We ran r2SCAN on nickel monosilicide (Pmmn) and found that its ωp is 5.1 eV, its vF,rms is 0.67 ×10⁶ m/s, its N(EF) for both spins is 0.25 per eV per atom, its electron-phonon coupling strength is 0.21, its transport electron-phonon coupling constant is 0.25 and its phonon energy at 50% of the integrated transport EPC strength λtr is 21 meV. Experimentally, NiSi (Pnma) has a plasma energy of 3.8 eV (Drude fit to optical constants).
We ran PBEsol with spin–orbit coupling on BaPt5 (P6/mmm) and found that its ωp is 3.7 eV, its vF,rms is 0.46 ×10⁶ m/s, its logarithmic average phonon frequency ω_log is 10 meV, its Allen–Dynes root-mean-square phonon frequency ω2 is 12 meV, its λ⟨ω²⟩ is 40 meV² and its λ-weighted median phonon energy is 10 meV.
When Nb7B4C4 (Immm) is calculated with r2SCAN, the ωp (E ∥ a) is 4.6 eV, the ωp (E ∥ b) is 4.3 eV and the plasma frequency ωp along c is 1.9 eV.
We ran r2SCAN on CrB-type nickel monoboride and found that its ωp is 5.1 eV, its vF,rms is 0.55 ×10⁶ m/s, its N(EF) for both spins is 0.26 per eV per atom, its electron-phonon coupling strength is 0.23, its transport electron-phonon coupling constant is 0.27 and its phonon energy at 50% of the integrated transport EPC strength λtr is 27 meV.
When Nb4Ni2N (Fd-3m) is calculated with r2SCAN, the ωp is 2.0 eV, the vF,rms is 0.20 ×10⁶ m/s, the logarithmic average phonon frequency ω_log is 20 meV, the Allen–Dynes root-mean-square phonon frequency ω2 is 24 meV, the λ⟨ω²⟩ is 190 meV² and the λ-weighted median phonon energy is 20 meV.
When Zr2ZnN (Cmcm) is calculated with r2SCAN, the ωp is 3.2 eV, the vF,rms is 0.35 ×10⁶ m/s, the N(EF) for both spins is 0.49 per eV per atom, the electron-phonon coupling strength is 0.64, the transport electron-phonon coupling constant is 0.72 and the phonon energy at 50% of the integrated transport EPC strength λtr is 19 meV.
We ran r2SCAN on C15 LaPt2 (Fd-3m) and found that its ωp is 3.1 eV, its vF,rms is 0.50 ×10⁶ m/s, its logarithmic average phonon frequency ω_log is 9.3 meV, its Allen–Dynes root-mean-square phonon frequency ω2 is 11 meV, its λ⟨ω²⟩ is 26 meV² and its λ-weighted median phonon energy is 8.7 meV.
When LuNi2Al3 (P6/mmm) is calculated with r2SCAN, the ωp is 4.3 eV, the vF,rms is 0.54 ×10⁶ m/s, the logarithmic average phonon frequency ω_log is 19 meV, the Allen–Dynes root-mean-square phonon frequency ω2 is 25 meV, the λ⟨ω²⟩ is 150 meV² and the λ-weighted median phonon energy is 20 meV.
We ran r2SCAN on Ti3Mn2Ag (P4/mmm) and found that its ωp is 3.5 eV, its vF,rms is 0.37 ×10⁶ m/s, its logarithmic average phonon frequency ω_log is 19 meV, its Allen–Dynes root-mean-square phonon frequency ω2 is 24 meV, its λ⟨ω²⟩ is 180 meV² and its λ-weighted median phonon energy is 23 meV.
We ran r2SCAN on tetradymite-type Hf2PTe2 (R-3m) and found that its ωp (E ∥ a) is 4.5 eV and its plasma frequency ωp along c is 1.4 eV.
We ran r2SCAN on TmNi4In (F-43m) and found that its ωp is 3.5 eV, its vF,rms is 0.30 ×10⁶ m/s, its N(EF) for both spins is 0.75 per eV per atom, its electron-phonon coupling strength is 0.24, its transport electron-phonon coupling constant is 0.26 and its phonon energy at 50% of the integrated transport EPC strength λtr is 16 meV.
We ran r2SCAN on LuAgSn (P-62m) and found that its ωp is 1.9 eV, its vF,rms is 0.49 ×10⁶ m/s, its logarithmic average phonon frequency ω_log is 9.7 meV, its Allen–Dynes root-mean-square phonon frequency ω2 is 12 meV, its λ⟨ω²⟩ is 18 meV² and its λ-weighted median phonon energy is 10 meV.
We ran r2SCAN on Ti2Si (I4/mcm) and found that its ωp is 3.1 eV, its vF,rms is 0.37 ×10⁶ m/s, its N(EF) for both spins is 0.42 per eV per atom, its electron-phonon coupling strength is 0.23, its transport electron-phonon coupling constant is 0.25 and its phonon energy at 50% of the integrated transport EPC strength λtr is 25 meV.
We ran r2SCAN on TaRu3 (P-6m2) and found that its ωp (E ∥ a) is 7.0 eV and its plasma frequency ωp along c is 4.3 eV.
We ran r2SCAN on V7Si (I4/mmm) and found that its ωp is 3.8 eV, its vF,rms is 0.22 ×10⁶ m/s, its N(EF) for both spins is 1.47 per eV per atom, its electron-phonon coupling strength is 1.27, its transport electron-phonon coupling constant is 1.27 and its phonon energy at 50% of the integrated transport EPC strength λtr is 21 meV.
We ran r2SCAN on Sr10Si10O (Immm) and found that its ωp is 1.6 eV, its vF,rms is 0.32 ×10⁶ m/s, its N(EF) for both spins is 0.28 per eV per atom, its electron-phonon coupling strength is 1.30, its transport electron-phonon coupling constant is 1.11 and its phonon energy at 50% of the integrated transport EPC strength λtr is 7.2 meV.
We ran PBEsol with spin–orbit coupling on SrZnSn (P6_3/mmc) and found that its ωp is 1.6 eV, its vF,rms is 0.38 ×10⁶ m/s, its logarithmic average phonon frequency ω_log is 8.7 meV, its Allen–Dynes root-mean-square phonon frequency ω2 is 10 meV, its λ⟨ω²⟩ is 23 meV² and its λ-weighted median phonon energy is 8.7 meV.
We ran PBEsol with spin–orbit coupling on Zr5AlSn3 (P63/mcm) and found that its ωp is 2.7 eV, its vF,rms is 0.29 ×10⁶ m/s, its N(EF) for both spins is 0.68 per eV per atom, its electron-phonon coupling strength is 0.43, its transport electron-phonon coupling constant is 0.44 and its phonon energy at 50% of the integrated transport EPC strength λtr is 15 meV.
When Hf6PtAl2 (P-62m) is calculated with PBEsol with spin–orbit coupling, the ωp is 3.7 eV, the vF,rms is 0.33 ×10⁶ m/s, the N(EF) for both spins is 0.92 per eV per atom, the electron-phonon coupling strength is 0.98, the transport electron-phonon coupling constant is 1.56 and the phonon energy at 50% of the integrated transport EPC strength λtr is 6.3 meV.
We ran r2SCAN on SmAuSb2 (P4/nmm) and found that its ωp (E ∥ a) is 5.7 eV and its plasma frequency ωp along c is 2.5 eV.
We ran PBEsol with spin–orbit coupling on LaOs2Si2 (I4/mmm) and found that its ωp (E ∥ a) is 3.3 eV and its plasma frequency ωp along c is 5.2 eV.
We ran r2SCAN on Pt5TlSi (P4/mmm) and found that its ωp (E ∥ a) is 4.9 eV and its plasma frequency ωp along c is 4.0 eV.
When Ta3Ga2 (P4/mbm) is calculated with PBEsol with spin–orbit coupling, the ωp is 3.6 eV, the vF,rms is 0.50 ×10⁶ m/s, the logarithmic average phonon frequency ω_log is 15 meV, the Allen–Dynes root-mean-square phonon frequency ω2 is 18 meV, the λ⟨ω²⟩ is 60 meV² and the λ-weighted median phonon energy is 14 meV.
When ScZnSn (P6_3/mmc) is calculated with PBEsol with spin–orbit coupling, the ωp is 2.6 eV, the vF,rms is 0.51 ×10⁶ m/s, the logarithmic average phonon frequency ω_log is 16 meV, the Allen–Dynes root-mean-square phonon frequency ω2 is 19 meV, the λ⟨ω²⟩ is 48 meV² and the λ-weighted median phonon energy is 19 meV.